compound; space group; case; method; remark; result; observed
Pd2AgGa intermetallic; P4/mmm; (110) face, 8.2 Å film; LDA; -; electron work function 4.8 eV; -
TaMn intermetallic; -; (110) thin film, about 13 Å thick, with Fe for the outermost Mn; HSE12; -; mean density of states in a window of roughly ±0.2 eV centred on EF 0.322 states/eV per atom; -
Ge2Si5C; I-4; -; r²SCAN; -; "a 5.225 angstrom; lattice parameter c 10.32 angstrom; crystal density 3.510 g/cc; average nearest-neighbour interatomic distance 2.107 angstrom; average distance from Ge to its 4 nearest neighbors 2.400 angstrom"; -
TlCuF3 (thallium copper fluoride); I4/mcm; -; r²SCAN+rVV10+SOC; doubtful: it includes the strain energy of another functional's geometry; ΔHf -1.8 eV per atom; -
Rb2RhF6 (rubidium rhodium fluoride); P-3m1; neutral Rb-site vacancy (V_Rb), 27-atom cell; r²SCAN+rVV10; -; "net magnetic moment of the simulation cell (spin only) 4 μ_B; largest local magnetic moment (spin contribution) 0.800 μ_B"; -
Cs3RbF8; Immm; -; r²SCAN; -; ΔHf -1.9 eV per atom; -
Mn2Sn3Pb intermetallic; Fmm2; -; MACE-MPA-0 (machine-learned potential); -; volume per atom 22 Å³/atom; -
Ti4Pd4Zn intermetallic; I4/mmm; -; LDA; -; theoretical VBM–CBM gap 0.0 eV; -
Ru8SiGe3; Pm; -; PET-OMat-S (machine-learned potential); -; ΔHf -0.1 eV per atom; -
Zn3BeTe3S; R3m; -; PET-MAD-S 1.6 (machine-learned potential); -; ΔHf -0.6 eV per atom; -
CuO (copper oxide); P42/mmc; Pd on the Cu site (Pd_Cu), 12.5% Pd; optB88-vdW; -; mean density of states in a window of roughly ±0.4 eV centred on EF 0.541 states/eV per atom; -
MnCoPd2Ni6 intermetallic; C2; -; PBEsol; -; magnetic moment 0.9 Bohr magnetons per atom; -
ZrIn6 intermetallic; Fm-3m; neutral In antisite on the Zr site (In_Zr), 28-atom cell, In-rich; r²SCAN+SOC; doubtful: it includes the strain energy of another functional's geometry; defect formation enthalpy ΔHf 1.1 eV; -
AlCu2BSe4; I-4; (100) face, 10.8 Å film; HSE06; -; theoretical smallest direct gap 1.426 eV; -
Ga4YLaCa2Si4; C2/m; -; HISS; -; volume per atom 21 Å³/atom; -
Al2InNP2; Imm2; -; MACE-MPA-0 (machine-learned potential); -; "polycrystalline shear modulus in the Voigt-Reuss-Hill approximation 40.14 GPa; E_VRH 106.2 GPa; Poisson's ratio (Voigt–Reuss–Hill average) 0.323; polycrystalline longitudinal sound velocity 6.456 km/s; polycrystalline shear wave velocity 3.304 km/s; θD from elastic constants 417.2 K"; -
NpAs (neptunium arsenide); Fm-3m; -; vdW-DF2; -; "mean density of states in a window of roughly ±0.4 eV centred on EF 2.082 states/eV per atom; spin polarization P close to the Fermi level 86.80 %; largest local magnetic moment (spin contribution) 3.647 μ_B"; ordered moment = 2.5 μB (NaCl type, single crystal, for Np, field-induced ferromagnetic state at 50 kOe, neutron diffraction)
FeIr4Rh3 intermetallic; C2/m; (010) face, 6.7 Å film; PBEsol; -; "mean density of states in a window of roughly ±0.2 eV centred on EF 1.406 states/eV per atom; spin polarization P close to the Fermi level 2.56 %; largest local magnetic moment (spin contribution) 2.897 μ_B"; -
Te4O9; R-3; Nb on the Te site (Nb_Te) (6-fold site), 1 in 8; HSE06; doubtful: it includes the strain energy of another functional's geometry; substitution energy E_sub -4.5 eV; -
Ti5P3 (titanium phosphide); P63/mcm; Ta on the Ti site (Ta_Ti) (5-fold site), 1 in 20; LDA; doubtful: it includes the strain energy of another functional's geometry; substitution energy E_sub 0.8 eV; -
La2Pd2Au3 intermetallic; C2/m; (001) face, 20.1 Å film; r²SCAN; -; E_surf 1.1 J m⁻²; -
ZrPd6Bi; P4/mmm; Cd substituting for Bi, 1 in 4; PBEsol; -; mean density of states in a window of roughly ±0.4 eV centred on EF 0.313 states/eV per atom; -
ThNCl; P4/nmm; (100) face, 12.1 Å film; HSE12+SOC; -; theoretical VBM–CBM gap 3.9 eV; bulk ThNCl (P4/nmm): band gap = 3.79 eV (UV-vis diffuse reflectance)
UCu2P2 (uranium copper phosphide); P-3m1; (11-20) face, 7.7 Å film; PBEsol+D3(BJ)-ATM; doubtful: it includes the strain energy of another functional's geometry; E_surf 2.0 J m⁻²; -